First-principles data

| Formula | Space group | System | Method | Remark | Theoretical band gap [eV] | measured |
|---|---|---|---|---|---|---|
| IrCoGeSi | P2<sub>1</sub> | +1.5% strain applied along the [100] axis | DFT-LDA | - | 0.00 | - |
| ordered Cd<sub>0.625</sub>Hg<sub>0.125</sub>Zn<sub>0.25</sub>Se | P3m1 | -1% strain applied along the [0001] axis | PBE+D3(BJ) | - | 0.35 | - |
| CuInNCl | R3m | - | GGA-PBE | - | 0.00 | - |
| CdHg<sub>5</sub>S<sub>3</sub>Te<sub>3</sub> | P3m1 | - | LAK | - | 0.00 | - |
| Ti<sub>4</sub>IrCu<sub>3</sub> | P4/mmm | - | DFT-LDA | - | 0.00 | - |
| In<sub>2</sub>NCl | P3m1 | - | HSE | doubtful: the step to a band edge, which was taken from another method's bands, may not hold here | 0.00 | - |
| ordered MgS<sub>0.25</sub>Te<sub>0.75</sub> | P-4m2 | -0.75% (001) biaxial strain | HSE06@PBE | - | 2.82 | - |
| Sr<sub>2</sub>PbZrO<sub>6</sub> | Fm-3m | - | SCAN | - | 2.91 | - |
| Nb3P | I-42m | at 5 GPa | r²SCAN | - | 0.00 | Nb3P (Ti3P type (tP32), P42/n) at ambient pressure: band gap = 0 eV (a metal, no gap) |
| Ga<sub>4</sub>NP<sub>2</sub>As | Amm2 | at 8 GPa | GGA-PBEsol | - | 0.00 | - |
| L12 Fe<sub>3</sub>Ga | Pm-3m | NSP calculation | r²SCAN | - | 0.00 | - |
| Ta2NbWSe8 | P-1 | - | GGA-PBE | - | 0.00 | - |
| ordered PtGe<sub>0.125</sub>Si<sub>0.875</sub> | Pm | -1% strain applied along the [001] axis | GGA-PBEsol | - | 0.00 | - |
| InTaO4 | Cmmm | +1% biaxial strain in the (100) plane | r²SCAN | - | 2.92 | - |
| ordered CdS<sub>0.4</sub>Se<sub>0.2</sub>Te<sub>0.4</sub> | R3m | -2.25% strain applied along the [0001] axis | r2SCAN+D3(BJ) | - | 0.53 | - |
| LaPrZn<sub>6</sub>Si<sub>4</sub> | P6/mmm | +1.2% (0001) biaxial strain | GGA-PBEsol | - | 0.00 | - |
| Sc<sub>2</sub>InN<sub>3</sub> | P-3m1 | - | TPSS | - | 1.06 | - |
| Mn<sub>2</sub>NiAuSb<sub>2</sub> | R3m | at 2 GPa | GGA-PBEsol | - | 0.00 | - |
| Co<sub>2</sub>PdNi<sub>2</sub> | R-3m | at 10 GPa | r²SCAN | - | 0.00 | - |
| Zn<sub>3</sub>As<sub>2</sub>O<sub>8</sub> | C2/c | with the lattice vectors of Zn<sub>3</sub>P<sub>2</sub>O<sub>8</sub> | vdW-DF2 | - | 2.28 | - |
| B3 AlSb | - | -3% strain applied along the [111] axis | HSE06@PBE | - | 1.35 | unstrained AlSb (F-43m): band gap = 1.6 eV |
| YIn<sub>2</sub>N<sub>3</sub> | Immm | - | GGA-PBE | - | 0.29 | - |
| Au4CuIn2Sn | Pmm2 | - | revPBE | - | 0.00 | - |
| natroxalate (NaCO₂) | - | -1% uniaxial strain along [010] | GGA-PBEsol | - | 3.35 | - |